[r²SCAN+rVV10] NbMoSi4 (P4/mmm, tetragonal): volume = 13.9 Å³ per atom
[r²SCAN+rVV10] LiW4Si9P15 (P-3m1, trigonal), without spin polarization: volume = 18.6 Å³ per atom
[DFT-r2SCAN] CuZn3S4 (I-42m, tetragonal): volume = 19.0 Å³ per atom
[DFT-r2SCAN] RbK2PrV2O8 (C2/c, monoclinic): volume = 17.6 Å³ per atom
[r²SCAN+rVV10] Ca3V2O8 (R-3m): volume = 12.6 Å³ per atom
[PBE0] ScAlO3 perovskite (Pnma): volume = 9.2 Å³ per atom; vs measured: volume = 9.30 Å³/atom (293 K, diffraction)
[r²SCAN+rVV10] Ca2CdZnAs2S (R3m): volume = 22.5 Å³ per atom
[r²SCAN+rVV10] K3GePo3 (C2/c, monoclinic): volume = 38.8 Å³ per atom
[DFT-r2SCAN] W5Pt2 (I4/mmm), no spin: volume = 15.7 Å³ per atom
[DFT-r2SCAN] La3Si (Cmcm, orthorhombic): volume = 31.7 Å³ per atom
[DFT-HSE06] Na2Sr3(O2)4 (C2/c, monoclinic): volume = 14.4 Å³ per atom
[HSE06+D3] W3SeS5 (C2/m, monoclinic): volume = 17.1 Å³ per atom